Task: estimate the r2SCAN meta-GGA result for Ba1 Ca1 (Pmmn) (on the lattice of BaSr).
Answer: average DOS within approximately ±0.2 eV of the Fermi level 1.346 states/eV per atom, ⟨v$_{F}$⟩ 2.355 10⁵ m/s, unscreened plasma energy averaged over polarisation directions 1.847 eV and product of resistivity and electron mean free path, averaged over directions 43.95 10⁻¹⁶ Ω m²

Task: estimate the DFT-LDA result for Cu1 In1 Mg1 Te3 (Cm).
Answer: computed bandgap energy 0.38 eV

Q: What does HSE06 hybrid DFT give for Al2 In1 Mg1 Sr2 (Cm)?
A: The computed bandgap energy is 0.00 eV.

Q: What does r²SCAN+D3(BJ) give for Pt1 S4 Zr1 (Cm)?
A: The atomic volume is 20.0 A^3/atom.

Q: What does DFT-LDA give for α-Li$_{3}$Sb?
A: The atomic volume is 18.5 A^3/atom.
In experiments on Li3Sb (P63/mmc), the volume is 19.88 Å³/atom (diffraction).

Q: What does r2SCAN meta-GGA give for In4 P3 Sb1 (P$\bar{4}$3m)?
A: The enthalpy of formation is -0.29 eV per atom.

Q: What does M06 give for tetragonal SiS$_{2}$ (-0.8% biaxial strain in the (110) plane)?
A: The computed E$_{g}$ (direct) is 5.082 eV.

Q: What does vdW-DF-cx give for Co1 Cu8 (I4/mmm)?
A: The magnetic moment per atom is 0.13 μB/atom.

Q: What does DFT-LDA give for Cd2AlPN4 (Pmn21)?
A: The atomic volume is 11.8 A^3/atom.

Task: estimate the HSE06 hybrid DFT result for Al1 As3 Ga3 P1 (R3m) (at 4 GPa).
Answer: atomic volume 21.3 A^3/atom

Task: estimate the r2SCAN meta-GGA result for F6 Ge1 K1 La1 (P3).
Answer: atomic volume 15.5 A^3/atom

Q: What does DFT (PBEsol) give for Ag2 Rh3 Sb1 (P$\bar{3}$m1) (-1.2% biaxial strain in the (0001) plane)?
A: The atomic volume is 15.2 A^3/atom.